PBEsol run on hexagonal nickel antimonide, under uniaxial strain of -1.5% in the [0001] direction finished: lattice parameter a = 3.934 Å, unit cell dimension c = 4.996 Å, mass density = 8.951 g/cm3, mean NN distance = 2.545 Å, min. Sb–1NN distance = 2.592 Å, distance from antimony to the furthest atom in its first coordination sphere = 2.592 Å; vs observed: unstrained NiSb (NiAs type, P63/mmc): a = 3.942, c = 5.155 Å; unstrained NiSb (breithauptite, P63/mmc): density 8.639 g/cm³ (X-ray density)
PBEsol run on IrRhAl2 in P4/mmm finished: Debye temperature derived from elastic moduli = 431.9 K
PW91 run on Ga2 Li1 in Fm-3m, #225 finished: volume per atom = 18 Å³ per atom
PBEsol run on Br2 Lu1 in Fm-3m, #225 finished: lowest optical-branch frequency at the BZ center (negative for an imaginary mode) = 110.5 1/cm
PBEsol run on cubic boron arsenide in F-43m, #216 finished: elastic modulus C44 = 150.0 GPa, Poisson's ratio (Hill) = 0.148, theoretical Vickers hardness (H_v, empirical model) = 19.48 GPa, longitudinal acoustic velocity (polycrystalline average) = 7.713 km s⁻¹, S-wave velocity of the polycrystalline material = 4.957 km s⁻¹, Debye temperature derived from elastic moduli = 679.7 K; vs observed: C44 149 GPa (cubic, single crystal, 298 K), Poisson's ratio 0.22 (cubic), microindentation hardness 19 GPa, Debye temperature 668 K (single crystal, calorimetric, low-temperature heat capacity)
PBEsol run on cadmium germanium nitride in R-3m, #166 (remark: without LO-TO splitting) finished: highest-frequency Γ mode without LO–TO splitting = 595 1/cm
PBE run on gamma-titanium aluminide in P4/mmm, #123, (001) in-plane biaxial strain of +3% finished: density of states within about 0.2 eV of the Fermi energy = 0.957 states/eV per atom, ⟨v_F⟩ = 3.556 10⁵ m/s, direction-averaged ω_p = 4.652 eV, unscreened plasma energy in the basal plane = 4.827 eV, ω_p ∥ c = 4.278 eV, ρ_0λ averaged over transport directions = 9.085 10⁻¹⁶ Ω m²
PBEsol run on hexagonal Laves phase CaMg2 finished: compression modulus = 32 GPa; vs observed: bulk modulus 28.9 GPa
r2SCAN run on P2 Pd2 Sr1 in I4/mmm, #139 finished: calculated energy gap = 0.0 eV; vs observed: band gap 0 eV (ThCr2Si2 type, a metal, no gap)
AM05 run on GaBP2 in P-4m2 (remark: doubtful: the gap is so narrow that the bands may be inverted) finished: directionally averaged hole effective mass (harmonic mean) = 0.238 m0
PET-OMAD-S (machine-learned potential) run on BeTe in F-43m, at 6 GPa (remark: without LO-TO splitting) finished: highest-frequency Γ mode without LO–TO splitting = 528 1/cm; vs observed: BeTe (F-43m): highest zone-centre phonon 461 cm⁻¹ (film, Raman scattering)
PET-OMAD-S (machine-learned potential) run on silver subfluoride (Ag2F) finished: elastic modulus C44 = 16.81 GPa, Poisson's ratio (Hill) = 0.384, longitudinal acoustic velocity (polycrystalline average) = 3.883 km s⁻¹, S-wave velocity of the polycrystalline material = 1.684 km s⁻¹, Debye temperature derived from elastic moduli = 233.1 K
PBE run on AuSn3 in Pm-3m finished: compression modulus = 60 GPa
PBE run on C11b TaNi2 finished: volume per atom = 13 Å³ per atom; vs observed: volume 13.23 Å³/atom (diffraction)
PBEsol run on Cr3W in Fm-3m finished: mass density = 11.41 g/cm3, mean NN distance = 2.523 Å, lattice parameter a = 5.826 Å, Cr–neighbour distance averaged over the 8 closest atoms = 2.523 Å, W–neighbour distance averaged over the 8 closest atoms = 2.523 Å
LDA run on In2AlN2Sb in I-4m2 finished: density of states within about 0.2 eV of the Fermi energy = 0.310 states/eV per atom
PBEsol run on Al1 Ga2 P3 in I-4m2, #119 finished: Debye temperature derived from elastic moduli = 458.0 K
PBEsol run on L12 TaCo3 in Pm-3m (remark: without LO-TO splitting) finished: highest-frequency Γ mode without LO–TO splitting = 267 1/cm
PBEsol run on B1 In1 P2 in P-4m2, #115 finished: mass density = 4.444 g/cm3, mean NN distance = 2.166 Å, lattice parameter a = 3.556 Å, unit cell dimension c = 5.544 Å, ⟨d_NN⟩ (In site, 4-fold coordination) = 2.480 Å
r2SCAN run on ordered W0.75Mo0.25 in P4/mmm, #123 finished: electrical resistivity at 300 K = 5 micro-ohm cm
r2SCAN run on In1 Nb3 in Pm-3n, #223 finished: lattice parameter a = 5.307 Å, mass density = 8.742 g/cm3, mean NN distance = 2.732 Å; vs observed: a = 5.303 Å (experimental column of Table I)
GFN1-xTB (tight binding) run on platinum, at 2.5 gigapascals finished: volume per atom = 17 Å³ per atom; vs observed: Pt (Fm-3m) at ambient pressure: volume 15.08 Å³/atom (diffraction)
PBEsol run on hcp Ag in P63/mmc, +0.5% biaxial strain in the (0001) plane finished: electrical resistivity at 300 K = 2 micro-ohm cm; vs observed: unstrained Ag (cubic, Fm-3m): resistivity 1.59 μΩ cm (293 K)
r2SCAN run on Al2 Co1 Cu1 in Fm-3m, #225 finished: density of states within about 0.2 eV of the Fermi energy = 0.507 states/eV per atom, ⟨v_F⟩ = 5.603 10⁵ m/s, direction-averaged ω_p = 6.294 eV, ρ_0λ averaged over transport directions = 7.881 10⁻¹⁶ Ω m²